Compound  Space group  observed  Functional  Remark  Magnetic moment [Bohr magnetons per atom]
cobalt disulfide  Pa-3, cubic  saturation moment per atom 0.3 μB (cubic pyrite)  AM05  -  0.16
beta-Ti3Au  Pm-3n  -  r2SCAN  in its own antiferromagnetic order  0.00
GdNi  Cmcm, orthorhombic  saturation moment per atom 3.7 μB (bulk magnetization)  revPBE+D3  in its own antiferromagnetic order  0.00
diiron arsenide  P4/nmm, tetragonal  -  PBE0  -  2.01
Yb2Ni12P7  P-6  -  r2SCAN+rVV10  -  0.00
rhombohedral chromium tribromide  -  saturation moment per atom 0.75 μB  optB86b-vdW  -  0.75
L21 Pd<sub>2</sub>HfIn  -  -  optB88-vdW  -  0.00
TaFe2  P63/mmc  -  vdW-DF-cx  -  0.14
nickel sulfate  Cmcm, orthorhombic  -  rVV10  in its own antiferromagnetic order  0.00
AuCu3-type TmPt<sub>3</sub>  -  -  vdW-DF2  4f moments left out  0.00
Na7Co2O6  C2/c  -  optB86b-vdW  in its own antiferromagnetic order  0.00
Co<sub>3</sub>Al<sub>2</sub>Si<sub>3</sub>O<sub>12</sub>  Ia-3d, cubic  -  r2SCAN+D3  D3 may have made this false; in its own antiferromagnetic order  0.00